Simulation summary

GGA-PBE run on C1 Ge2 Si2 Sn1 (space group Imm2, no. 44) finished: average volume per atom = 20 Å3/atom
PBE+D3(BJ) run on alpha-NaAlO2 (space group R-3m) finished: mean high-frequency relative permittivity = 2.991, n∞ (orientational average) = 1.730, extraordinary minus ordinary refractive index = -0.062 [experiment: NaAlO2 (Pna21): refractive index 1.566 (at 589 nm)]
GGA-PBE run on HfMoN2 (space group Pnnm), +1% uniaxial strain along [010], other dimensions held finished: density of states within about 0.2 eV of the Fermi energy = 0.413 states/eV per atom
revTPSS run on Cd1 Ge2 Mg1 P4 (space group I4̄, no. 82) finished: hole effective mass (harmonic mean over directions) = 0.269 m_e
GGA-PBEsol run on Ag2 Au1 Ni3 Sn2 (space group Pmm2, no. 25) (remark: doubtful: it includes the strain energy of another functional's geometry) finished: ΔHf = 0.0 eV/atom
r²SCAN run on Bi2 Br1 Cd2 I1 S4 (space group Cm, no. 8), +2.4% biaxial strain in the (001) plane finished: unit-cell edge length a = 13.57 Å, lattice parameter b = 4.169 Å, cell parameter along the c axis = 9.617 Å, density = 5.977 g cm⁻³, avg. NN distance rNN = 2.651 Å, shortest Cd–X distance (X in the first shell) = 2.569 Å
LDA run on CaMgCo2Al8 (space group Cmmm) finished: average volume per atom = 17 Å3/atom
GGA-PBE run on SnGeRhVTe6, sheet, +4.8% biaxial strain in its plane (remark: doubtful) finished: CBM depth below vacuum = 4.9 eV
GLLB-SC run on Ga6P5As (space group P-4m2), -0.5% uniaxial strain along [100] finished: hole effective mass (harmonic mean over directions) = 0.228 m_e
PET-OMat-S (machine-learned potential) run on Cu2 La1 (space group P6/mmm, no. 191), at 1 GPa finished: wavenumber of the lowest-lying optical phonon at the Brillouin zone centre (negative if imaginary) = 115.0 cm-1
PW91 run on Co1 Ga3 (space group P4₂/mnm, no. 136), -2% uniaxial strain along [100] finished: density of states within about 0.4 eV of the Fermi energy = 0.398 states/eV per atom
SevenNet-l3i5 (machine-learned potential) run on Ba1 Cu3 O12 Ru4 (space group Im3̄, no. 204) finished: longitudinal wave speed cL in a polycrystal = 6.468 km s⁻¹, polycrystalline shear wave velocity = 3.104 km s⁻¹, elastic Debye temperature θD = 469.7 K
GGA-PBEsol run on Ag1 Cs1 O1 (space group I4/mmm, no. 139), started as I4/mmm finished: average volume per atom = 26 Å3/atom [experiment: volume 26.96 Å³/atom (diffraction)]
r²SCAN run on Ti3Al (space group P63/mmc), +3.6% shear strain between [0001] and [1-100] finished: calculated bandgap = 0.0 eV [experiment: unstrained Ti3Al (P63/mmc): band gap 0 eV (metallic, no gap)]
MACE-MPA-0 (machine-learned potential) run on SnPb2Ge3 (space group I-4m2) finished: modulus of rigidity (Hill average) = 13.35 GPa, modulus of elasticity (Hill average) = 35.40 GPa, elastic constant C11 = 55.67 GPa, elastic constant C12 = 18.12 GPa, elastic constant C13 = 27.85 GPa, elastic constant C33 = 45.33 GPa
revPBE run on Cl3 K5 Se1 (space group P6̄2m, no. 189), on the lattice of K5TeCl3 finished: calculated bandgap = 1.1 eV
PET-OMat-S+D3(BJ) (machine-learned potential) run on Al1 In1 N4 Sc2 (space group R3̄m, no. 166), -1.2% biaxial strain in the (0001) plane finished: total energy per atom referenced to zero strain = 4.686 meV atom⁻¹, average in-plane normal stress (+ tensile, − compressive) = -5.962 GPa
GGA-PBE run on Ba1 O6 Sr1 Ti2 (space group P4/mmm, no. 123) finished: electron band mass = 0.59 m_e
MACE-MPA-0 (machine-learned potential) run on ZrMoN2 (space group P-3m1) finished: K0 = 274 GPa
r2SCAN+D3(BJ) run on In8 S1 Se7 (space group Pm, no. 6) finished: unit-cell edge length a = 6.932 Å, lattice parameter b = 4.005 Å, cell parameter along the c axis = 16.97 Å, density = 5.348 g cm⁻³, avg. NN distance rNN = 2.622 Å, β angle of the conventional unit cell = 97.82 deg
GW (G₀W₀@PBE) run on Al2 As1 P1 (space group P3m1, no. 156) finished: calculated direct band gap = 2.776 eV
SCAN run on Li2 Mg1 Tl1 (space group Fm3̄m, no. 225) finished: average volume per atom = 18 Å3/atom [experiment: volume 19.68 Å³/atom (diffraction)]
GGA-PBE run on MnP-type NiSi (space group Pnma) finished: average volume per atom = 12 Å3/atom [experiment: volume 12.09 Å³/atom (diffraction)]
LDA run on Pb2Ti2Te5 (space group P-3m1) finished: density of states within about 0.2 eV of the Fermi energy = 0.675 states/eV per atom
LDA run on Al1 Ga1 In2 S6 (space group Cm, no. 8) (remark: doubtful: it includes the strain energy of another functional's geometry) finished: ΔHf = -0.8 eV/atom
PET-OMat-S+D3(BJ) (machine-learned potential) run on Ga1 In1 Se2 (space group R3m, no. 160), +1% biaxial strain in the (0001) plane finished: total energy per atom referenced to zero strain = 1.485 meV atom⁻¹, average in-plane normal stress (+ tensile, − compressive) = 0.869 GPa
GGA-PBEsol run on cubic GeTe (space group Fm3̄m, no. 225) finished: VRH Poisson's ratio = 0.178, longitudinal wave speed cL in a polycrystal = 4.272 km s⁻¹, polycrystalline shear wave velocity = 2.674 km s⁻¹, elastic Debye temperature θD = 297.0 K [experiment: GeTe (R3m): longitudinal speed of sound 2.98 km/s (polycrystal, 300 K, resonant ultrasound), transverse speed of sound 1.8 km/s (polycrystal, resonant ultrasound spectroscopy); GeTe (rhombohedral, R3m): Poisson's ratio 0.25 (ceramic, 300 K, derived from ultrasonic sound velocities); GeTe (trigonal, distorted NaCl, R3m): Debye temperature 205 K (calorimetric, three-dimensional Debye fit, 50 K to room temperature)]
rev-vdW-DF2 run on C2 Ge1 Si3 (space group P3m1, no. 156), at 6 GPa (remark: doubtful: the average over energy may be far from the value at the Fermi level itself, and can even change the other way) finished: density of states within about 0.4 eV of the Fermi energy = 0.213 states/eV per atom
r²SCAN run on C2 Si2 Sn1 Ti1 (space group Imm2, no. 44) finished: density of states within about 0.2 eV of the Fermi energy = 0.365 states/eV per atom, spin polarization around the Fermi energy = -43.62 %, maximum local spin moment = 0.949 μB
PBE+D3(BJ) run on Bi1 S4 V1 (space group P6̄m2, no. 187), -2.4% uniaxial strain along [1-100] finished: unit-cell edge length a = 3.357 Å, cell parameter along the c axis = 12.09 Å, density = 5.386 g cm⁻³, avg. NN distance rNN = 2.555 Å, shortest S–X distance (X in the first shell) = 2.397 Å, maximum distance from S to its first-shell neighbors = 2.717 Å
LDA run on C5 Nb1 Ta4 (space group R3̄m, no. 166), +3% biaxial strain in the (0001) plane finished: density of states within about 0.2 eV of the Fermi energy = 0.365 states/eV per atom, total energy per atom referenced to zero strain = 37.19 meV atom⁻¹, average in-plane normal stress (+ tensile, − compressive) = 17.84 GPa
GGA-PBEsol run on ThSi (space group P63/mmc), +3% uniaxial strain along [0001] finished: average volume per atom = 33 Å3/atom [experiment: unstrained ThSi (Pnma): volume 24.08 Å³/atom (diffraction)]